DFT results

Task: estimate the rigid-ion Morse (force field) result for orthorhombic ordered Ba0.5Sr0.5TiO3 in No. 38 (under uniaxial strain of +0.75% in the [001] direction) (remark: doubtful).
Answer: cell volume per atom 12.5 Å^3/atom

Experimentally, PtFe3 (Pm-3m) has a volume of 14.49 Å³/atom (diffraction).
Task: estimate the EAM (force field) result for L12 PtFe3.
Answer: cell volume per atom 11.9 Å^3/atom

Measurements on Co1 O6 Pb2 Te1 (Fm-3m) find a volume of 12.82 Å³/atom (diffraction).
Task: estimate the DFT-r2SCAN result for cubic Co1 O6 Pb2 Te1 in No. 225 (remark: not the ground state).
Answer: cell volume per atom 12.6 Å^3/atom

Task: estimate the PBE+U result for orthorhombic Mo1 Ni1 O8 Sr4 in No. 65.
Answer: cell volume per atom 14.2 Å^3/atom

Experiment gives In2Si2O7 (C2/m) a volume of 11.89 Å³/atom (300 K, diffraction).
Task: estimate the CHGNet 0.3.0 (machine-learned potential) result for thortveitite-type In2Si2O7.
Answer: cell volume per atom 12.4 Å^3/atom

Task: estimate the PET-OMat-S (machine-learned potential) result for rhombohedral Au1 C1 Ge1 V1 in No. 160.
Answer: cell volume per atom 17.1 Å^3/atom

Q: What does DFT-PBEsol give for tetragonal Ag1 B2 Na1 Se4 in No. 97?
A: The cell volume per atom is 18.1 Å^3/atom.

Q: What does DFT-PBEsol give for tetragonal F1 I1 K2 in No. 123 (at a pressure of 1 GPa)?
A: The cell volume per atom is 25.9 Å^3/atom.

Task: estimate the DFT (LDA) result for tetragonal Bi4 C1 Zr4 in No. 139.
Answer: cell volume per atom 30.8 Å^3/atom

Task: estimate the DFT-PBE result for Co3Te4 in Fd-3m (+3% biaxial strain in the (001) plane).
Answer: cell volume per atom 21.6 Å^3/atom

As measured, CuCl (F-43m) has a volume of 19.90 Å³/atom (diffraction).
Q: What does MS2 give for zinc-blende CuCl in No. 216?
A: The cell volume per atom is 19.4 Å^3/atom.

Measurements on Al1 O4 Ta1 (C2/m) find a volume of 11.73 Å³/atom (diffraction).
Q: What does MACE-MPA-0 (machine-learned potential) give for tetragonal Al1 O4 Ta1 in No. 115?
A: The cell volume per atom is 10.2 Å^3/atom.